crystal & symmetry & functional & remark & net magnetization [μ_B/atom] & experimental value \\
\hline
Ti3InN & Pm-3m & r²SCAN & - & 0.00 & - \\
cubic Co$_3$GaC & Pm$\bar{3}$m, No. 221 & r²SCAN & - & 0.58 & - \\
Zr4AsTe5 & R-3m & r²SCAN & - & 0.00 & - \\
triclinic V$_2$SiO$_5$ & P$\bar{1}$, No. 2 & HSE06 & the magnetic order is undecided & 0.00 & - \\
Ti47TaIn16 & Cm & r²SCAN & the magnetic order is undecided & 0.00 & - \\
Pt3Ag2 & R-3m & r²SCAN & - & 0.00 & - \\
rhombohedral Pb$_2$PrSbO$_6$ & R$\bar{3}$, No. 148 & HSE06 & 4f moments left out & 0.00 & - \\
D0a MoNi$_3$ & - & r2SCAN+rVV10 & - & 0.00 & - \\
Heusler Co$_2$NbGa & - & r²SCAN & - & 0.50 & saturation moment per atom 0.4475 μB (10 K, magnetization) \\
monoclinic Pb$_2$HfF$_8$ & C2/m, No. 12 & r2SCAN+rVV10 & - & 0.00 & - \\
Ge2Se3 & P21/c & r2SCAN+rVV10 & - & 0.00 & - \\
monoclinic AuAsTe & C2/m, No. 12 & r2SCAN+rVV10 & - & 0.00 & - \\
SrIr & R-3m & r2SCAN+rVV10 & - & 0.00 & - \\
rhombohedral Bi$_2$TeS$_2$ & R3m, No. 160 & rev-vdW-DF2 & - & 0.00 & - \\
FeSi-type OsSi & - & r2SCANh & - & 0.00 & - \\
SrBi2O6 & P-31m & r2SCAN+rVV10 & - & 0.00 & - \\
monoclinic AgBO$_2$ & Cc, No. 9 & r²SCAN & - & 0.00 & - \\
orthorhombic ordered CaGa$_{0.5}$Al$_{0.5}$ & Cmcm, No. 63 & r²SCAN & - & 0.00 & - \\
rhombohedral Sc$_{15}$W$_{16}$SbN$_{48}$ & R3, No. 146 & r2SCANh & - & 0.00 & - \\
defect chalcopyrite ZnAl$_2$Te$_4$ & - & r²SCAN & - & 0.00 & - \\
orthorhombic TbMnO$_3$ & Pnma, No. 62 & r²SCAN & 4f moments left out & 0.00 & - \\
hexagonal InSiTe$_3$ & P6$_3$/mcm, No. 193 & r2SCAN+rVV10 & - & 0.00 & - \\
TbNi6Si4 & P-6m2 & r²SCAN & 4f moments left out & 0.00 & - \\
wolframite-type GaTaO$_4$ & - & r²SCAN & - & 0.00 & - \\